DFT-PBEsol predicts that TlP in I4/m, No. 87 (under 1 GPa) has a volume per atom of 24 Å3/atom.

DFT (LDA) gives Al4PNSb2 in P-4m2, No. 115 a volume per atom of 20 Å3/atom.

CHGNet 0.3.0 (machine-learned potential) predicts that B2 PdIn has a volume per atom of 18 Å3/atom.

DFT-PBEsol predicts that KNaCu2Br4 in I222 has a volume per atom of 28 Å3/atom.

HSE12 gives In5As3S3 in Pmm2, No. 25 a volume per atom of 29 Å3/atom.

DFT-r2SCAN gives Bi2Ir in Fm-3m, No. 225 a volume per atom of 25 Å3/atom.

HISS+SOC gives ordered CuHgScTe0.5S2.5 in P1, No. 1 a volume per atom of 24 Å3/atom.

DFT-HSE06 predicts that CaLaNi2As2 in P-3m1, No. 164 has a volume per atom of 20 Å3/atom.

DFT-r2SCAN gives LaSi4Ge in Cm, No. 8 a volume per atom of 19 Å3/atom.

TPSS gives ordered Sc3Si0.5Ge0.5C in Fm-3m, No. 225 a volume per atom of 17 Å3/atom.

PET-OMat-S (machine-learned potential) predicts that MoPt3 in Pmmn has a volume per atom of 15 Å3/atom.

DFT-r2SCAN predicts that Be2CdZn2S5 in R3m, No. 160 has a volume per atom of 19 Å3/atom.

rev-vdW-DF2 predicts that Pb4SnS3Se2 in Imm2, No. 44 has a volume per atom of 28 Å3/atom.

DFT (LDA) predicts that YHBrI in P63mc, No. 186 has a volume per atom of 23 Å3/atom.

rigid-ion Morse (force field) gives rhombohedral alite (Ca3SiO5) (+1% strain applied along the [0001] axis) a volume per atom of 14 Å3/atom. In the lab, unstrained Ca3SiO5 (R3m) shows a volume of 13.10 Å³/atom (diffraction).

DFT (LDA) gives Mg4ZnCdO6 in C2/m, No. 12 a volume per atom of 10 Å3/atom.

DFT-HSE06 gives CuBO2 in I-42d, No. 122 a volume per atom of 8 Å3/atom.

mBEEF gives CsCl in P63/mmc, No. 194 a volume per atom of 44 Å3/atom. Experimentally, CsCl (Pm-3m) has a volume of 35.04 Å³/atom (diffraction).

PET-MAD-S 1.6 (machine-learned potential) predicts that Ba2AsCl in P4/mmm, No. 123 has a volume per atom of 36 Å3/atom.

TPSS gives EuGe2-type CaSi2 in P-3m1, No. 164 a volume per atom of 21 Å3/atom. Measurements on CaSi2 (P-3m1) find a volume of 22.25 Å³/atom (diffraction).

DFT-PBEsol predicts that Sc2IrAg in Fm-3m, No. 225 has a volume per atom of 18 Å3/atom.

DFT-PBEsol predicts that ScGaAl2N4 in P3m1 (+1% uniaxial strain along [0001]) has a volume per atom of 12 Å3/atom.

DFT-r2SCAN gives ordered Ta0.5Nb0.5GeSi in Amm2, No. 38 a volume per atom of 15 Å3/atom.

DFT-r2SCAN gives BaSnS2 in Pm, No. 6 a volume per atom of 28 Å3/atom. Experimentally, BaSnS2 (P21/c) has a volume of 28.57 Å³/atom (diffraction).

mBEEF predicts that Ca2ZnF6 in P-3m1, No. 164 has a volume per atom of 12 Å3/atom.

DFT-r2SCAN gives PbP2O6 in C2/m, No. 12 a volume per atom of 15 Å3/atom. As measured, PbP2O6 (P21/c) has a volume of 13.91 Å³/atom (diffraction).

SevenNet-l3i5 (machine-learned potential) gives TaNbPt in Fmmm (remark: doubtful: it relaxed to a cell whose proportions differ from the given one's by over 8%) a volume per atom of 18 Å3/atom.

r²SCAN+rVV10 predicts that ordered In0.4Al0.6P0.8As0.2 in R3m, No. 160 has a volume per atom of 23 Å3/atom.

AM05 predicts that ordered PbS0.25Se0.5Te0.25 in P4/mmm, No. 123 (biaxial ε_∥ = +1%, (001) plane) has a volume per atom of 30 Å3/atom.

SCAN predicts that LiPd5As in P4/mmm, No. 123 has a volume per atom of 15 Å3/atom.

DFT-r2SCAN predicts that Ca2ThS4 in Cmmm, No. 65 has a volume per atom of 28 Å3/atom.

DFT-PBEsol gives FeRuPt4 in Cmmm, No. 65 a volume per atom of 14 Å3/atom.